Calculated properties

A Co_Zn center in orthorhombic CdZnSiO4 in Pnma, no. 62 was studied in r2SCAN, against HSE06's band edges, where its donor level below the CBM equals 2.05 eV and its depth of the deepest energy level introduced by cobalt equals 1.98 eV. The (11-20) surface of GaAl3Ge2SbAs3 in R3m was studied in r²SCAN, where its ionization potential (IP) equals 5.09 eV. hexagonal Zr4O2N3 in P63/mmc, no. 194 was studied in r²SCAN, where its total magnetic moment per atom equals 0.00 Bohr magnetons per atom. LaTh2NbO8 in I-42m was studied in r²SCAN, where its G equals 45 GPa and its E-modulus equals 122 GPa. Within PBEsol, tetragonal BaZr4Tc3Bi in P4/nmm, no. 129 is found to have a G of 35 GPa and an E-modulus of 89 GPa. Within BEEF-vdW, Zn2PtO4 in Cm is found to have a density ρ of 7.85 g/cc and a formation energy ΔE_cp relative to the most competing phases of 11 meV atom⁻¹. rhombohedral CdZn3Ga4Sb4Te4 in R3m, no. 160 was studied in r2SCAN+rVV10, where its average volume per atom equals 29.1 A^3/atom. Within r²SCAN, Ti3AgAu2Al3 in Cmcm is found to have a computed E_g of 0.00 eV. Within r2SCAN+D4, monoclinic Cd2SbBr2 in P21/c, no. 14 is found to have an enthalpy of formation of -0.63 eV atom⁻¹. A (010) slab of monoclinic Nb2WMo2O14 in Cm, no. 8 was studied in HSE06, as a correction to r2SCAN+rVV10 (remark: the crystal distorts in a learned potential), where its HSE06 depth of the valence band maximum below the vacuum level equals 9.41 eV and its HSE06 electron affinity of the most stable surface equals 6.26 eV. A (001) slab of tetragonal Y2Pd in I4/mmm, no. 139 was studied in r²SCAN, where its surface formation energy equals 0.90 J m-2. Within HSE06, triclinic LiCa2IBr2ClF in P-1, no. 2 is found to have a computed direct gap E_g^dir of 5.82 eV. Within r²SCAN, triclinic Cu12Co2Te13 in P1, no. 1 is found to have an enthalpy of formation of 0.00 eV atom⁻¹. Within r2SCAN+rVV10, the (0001) surface of CaBi2O6 in P-31m (atoms: as cut) is found to have an ionization potential (semilocal DFT) of 4.11 eV and a semilocal electron affinity χ = E_vac − E_C of 2.50 eV. A (11-20) slab of hexagonal diamond Si was studied in r²SCAN, where its surface formation energy equals 1.45 J m-2. Experimentally, Si (Fd-3m) has a surface energy of 1.24 J/m². Within r²SCAN, orthorhombic Na2B5C2N3 in C2221, no. 20 is found to have an enthalpy of formation of -0.80 eV atom⁻¹. orthorhombic Li2Cr2O7 in Pnma, no. 62 was studied in r2SCAN+rVV10, where its total magnetic moment per atom equals 0.00 Bohr magnetons per atom. Within r²SCAN, karelianite (V2O3) is found to have a density ρ of 5.02 g/cc, a formation energy ΔE_cp relative to the most competing phases of -38 meV atom⁻¹ and a crystal binding energy relative to isolated atoms of 6.23 eV atom⁻¹. In the lab, it shows a density of 4.87 g/cm³ (293 K) and a cohesive energy of 6.2 eV per atom (heat of atomization of crystalline solid). Within r2SCAN+U, monoclinic ZnNi12O6(OH)10F4 in Cm, no. 8 (remark: the magnetic order is undecided) is found to have a largest site-resolved magnetic moment of 1.75 μB, a μ_0M_s of 0.13 T and a min(E_non-FM) − E_FM of -52 meV per magnetic atom. A (10-13) slab of hexagonal Zr2S in P63/mmc, no. 194 was studied in r2SCAN+rVV10, where its vacuum work function equals 3.74 eV. SrCaO2 in P4/mmm was studied in an estimate of Ce³⁺'s light (PBEsol ΔSCF and a learned potential's force constants, scaled to measurement), where its estimated photon energy of 5d → 4f emission from trivalent cerium equals 2.23 eV. Within r²SCAN, a (31-1) slab of monoclinic Ca2Hf3O8 in C2/m, no. 12 (remark: on (31−1), next to Hf and O) is found to have a dissociative adsorption barrier of gas-phase H2 (r2SCAN) of 0.51 eV, a ΔE‡_diss(H2*, r²SCAN) of 0.67 eV, a r²SCAN transition state energy for dissociative chemisorption of H2 of 0.51 eV and an energy of dissociatively adsorbed H2 with adjacent fragments, using the r²SCAN functional of 0.11 eV. cubic NaCu6O8 in Fm-3m, no. 225 was studied in r²SCAN, where its formation energy ΔE_cp relative to the most competing phases equals 72 meV atom⁻¹ and its DOS at E_F equals 0.21 per eV per atom. Within HSE06, PtS-type PtO is found to have a computed direct gap E_g^dir of 1.03 eV. Within r²SCAN, monoclinic Ni3In2Si2 in P21/m, no. 11 is found to have an enthalpy of formation of -0.31 eV atom⁻¹. Within LDA, Mg5Ag9 in Cm is found to have an average volume per atom of 16.6 A^3/atom. Within r2SCAN+rVV10, hexagonal B9C2N9 in P-6m2, no. 187 is found to have a density ρ of 2.33 g/cc, a formation energy ΔE_cp relative to the most competing phases of 1 meV atom⁻¹ and a crystal binding energy relative to isolated atoms of 7.03 eV atom⁻¹. Within r²SCAN, ScW2N4 in Pnnm is found to have a G of 155 GPa and an E-modulus of 384 GPa. Within r²SCAN, interstitial H in SrLu5Al5SiO18 in P21 is found to have a binding energy of a single interstitial H atom of -3.46 eV, an effective volume of one added hydrogen atom of 3.3 Å3 and a net cell magnetic moment change ΔM for one added H atom of 1 μB. orthorhombic In2W3O12 in Pbcn, no. 60 was studied in r²SCAN, where its total magnetic moment per atom equals 0.00 Bohr magnetons per atom. Within r2SCAN+rVV10, orthorhombic Ag2SnTeSe2 in Cmc21, no. 36 is found to have a total magnetic moment per atom of 0.00 Bohr magnetons per atom. rhombohedral Ta5C4N in R3m, no. 160 was studied in r²SCAN, where its density ρ equals 14.49 g/cc, its formation energy ΔE_cp relative to the most competing phases equals 40 meV atom⁻¹, its crystal binding energy relative to isolated atoms equals 8.28 eV atom⁻¹ and its DOS at E_F equals 0.25 per eV per atom.